[r2SCAN+U] europium iron garnet (Eu3Fe5O12): isotropic shear modulus = 72.9 GPa, isotropic Young's modulus = 189 GPa, isotropic Poisson's ratio = 0.294, elastic constant C11 = 257 GPa, elastic constant C12 = 101 GPa, elastic constant C13 = 101 GPa [expt.: shear modulus 74.5 GPa (garnet, 298 K, Hill average of single-crystal stiffnesses), Young's modulus 192.6 GPa (garnet, 298 K, Hill average of single-crystal stiffnesses), Poisson's ratio 0.293 (garnet, 298 K, Hill average of single-crystal stiffnesses), C11 251 GPa (garnet, single crystal, 300 K), C12 107 GPa (garnet)]
[DFT-PBEsol] rock salt PbTe: isotropic shear modulus = 27.3 GPa, isotropic Young's modulus = 68.1 GPa, isotropic Poisson's ratio = 0.248, elastic constant C11 = 126 GPa, elastic constant C12 = 4.4 GPa, elastic constant C13 = 4.4 GPa [expt.: shear modulus 21.1 GPa (rock salt, ultrasonic sound velocity), Young's modulus 56 GPa (cubic, polycrystal, 293 K, isotropic average from single-crystal data), Poisson's ratio 0.27 (cubic, polycrystal, 293 K), C11 107.2 GPa (altaite, 298 K), C12 7.64 GPa (single crystal, 303.2 K)]
[PBE+D3] cubic BAs: isotropic shear modulus = 131 GPa, isotropic Young's modulus = 300 GPa, isotropic Poisson's ratio = 0.141, elastic constant C11 = 278 GPa, elastic constant C12 = 69.9 GPa, elastic constant C13 = 69.9 GPa [expt.: shear modulus 128 GPa (zinc blende, single crystal, from measured elastic constants), Young's modulus 388 GPa (cubic, single crystal), Poisson's ratio 0.22 (cubic), C11 291 GPa (single crystal, 295 K, picosecond interferometry), C12 76 GPa (single crystal, 295 K, picosecond interferometry)]
[RPBE] MgCu2-type LaAl2: isotropic shear modulus = 44.7 GPa, isotropic Young's modulus = 109 GPa, isotropic Poisson's ratio = 0.215, elastic constant C11 = 132 GPa, elastic constant C12 = 29.0 GPa, elastic constant C13 = 29.0 GPa [expt.: C11 144 GPa]